Simulation summary

Pt4Al in I4/m was studied in EAM (force field), where its wavenumber of the lowest-lying optical phonon at the Brillouin zone centre (negative if imaginary) equals 91.75 cm⁻¹. CsCl-type LaSb in Pm-3m, cubic was studied in PET-OMat-S (machine-learned potential), where its volume per atom equals 31.3 Å³/atom. In the lab, LaSb (Fm-3m) shows a volume of 34.17 Å³/atom (diffraction). orthorhombic FeCo2Ni5 intermetallic in Cmmm, orthorhombic was studied in PBEsol+DMFT, where its largest long-lived d-shell local moment in the paramagnetic state equals 2.250 μB and its maximum instantaneous local moment of a d shell equals 2.601 μB. Within PBE+U, KMnNiF6 in Imma is found to have a magnetic moment per atom of 0.22 μ_B/atom. trigonal BaSrMn4O8 (barium strontium manganese oxide) in P-31m, trigonal was studied in HSE, where its theoretical E_gap equals 0.00 eV. orthorhombic CH2ClI in Pna21, orthorhombic ((001) biaxial strain, ε = -1%) was studied in PBE0, where its theoretical E_gap equals 5.33 eV. Within GGA-PBEsol, cubic Ti4Co3IrSb4 (titanium cobalt iridium antimonide) in P-43m, cubic is found to have an onset of the high-absorption region (α ≥ 10/μm) of 1.725 eV, a spectral reflectance at 589 nm of 61.81 %, an index of refraction at 193 nm of 1.614 and an extinction coefficient k at 193 nm of 2.065. Within HSE, orthorhombic MgGa2Te4 (magnesium gallium telluride) in Fmm2, orthorhombic is found to have a median optical excitation energy of 4.982 eV. Sr2ZnGeN in P21/m was studied in r²SCAN, where its enthalpy of formation equals -0.65 eV atom⁻¹. orthorhombic AgMnTiS4 (silver manganese titanium sulfide) in Imma, orthorhombic ((001) biaxial strain, ε = +3%) was studied in GGA-PBEsol, where its theoretical E_gap equals 0.00 eV. Ti2AlC MAX phase in P63/mmc, hexagonal (uniaxially strained by +1% along [0001]) was studied in r²SCAN, where its mean transverse normal strain equals -0.152 %. Within GGA-PBEsol, trigonal Ta2TiSi3C6 in P3m1, trigonal (remark: doubtful: the average over energy may be far from the value at the Fermi level itself, and can even change the other way) is found to have a N(E) within ~0.4 eV of EF of 0.310 states/eV per atom. Sn2ZrPbO6 in P4mm was studied in MACE-MPA-0 (machine-learned potential) (remark: without LO-TO splitting), where its maximum zone-center phonon frequency (no LO-TO splitting) equals 680 cm⁻¹. double perovskite Ba2MnWO6 in Fm-3m, cubic was studied in HSE (remark: not the ground state), where its magnetic moment per atom equals 0.50 μ_B/atom. Sr2Ca2Sb2Se in I4/mmm was studied in MS1, where its theoretical minimum vertical band gap equals 1.458 eV. orthorhombic InB6N4As3 in Imm2, orthorhombic was studied in TPSS, where its N(E) within ~0.4 eV of EF equals 0.069 states/eV per atom. Within r2SCAN+rVV10, PtZrSe3Te in Pm (+0.75% uniaxial strain along [001]) is found to have a theoretical E_gap of 0.00 eV. 4H hexagonal Ag (uniaxially strained by -3% along [0001]) was studied in DFT-LDA, where its N(E) within ~0.2 eV of EF equals 0.279 states/eV per atom and its ⟨vF⟩ equals 13.42 10⁵ m/s. Within EAM (force field), monoclinic Fe3Pt2Ni intermetallic in C2/m, monoclinic (P = 9 GPa) is found to have a volume per atom of 11.5 Å³/atom. orthorhombic ordered Cd0.5Hg0.5S in Pna21, orthorhombic ((001) biaxial strain, ε = +0.75%) was studied in GGA-PBEsol (remark: doubtful: the gap is so narrow that the bands may be inverted), where its reciprocal of the direction-averaged inverse hole effective mass equals 0.131 mₑ. trigonal La6Co2Pd intermetallic in P-31m, trigonal (ordered, space group P-31m, 67% unlike pairs) was studied in MACE-MPA-0 (machine-learned potential), where its volume per atom equals 33.2 Å³/atom. Within DSH, orthorhombic TlVF8 (thallium vanadium fluoride) in Amm2, orthorhombic (using the TlNbF8 cell parameters) is found to have a theoretical minimum vertical band gap of 6.506 eV and a median optical excitation energy of 11.17 eV. trigonal GaAl4B3N8 in P3m1, trigonal was studied in evGW@r2SCAN, where its theoretical minimum vertical band gap equals 3.249 eV. Within r²SCAN, Ir8Li3ZnGe4 in I4/mmm is found to have an enthalpy of formation of -0.25 eV atom⁻¹.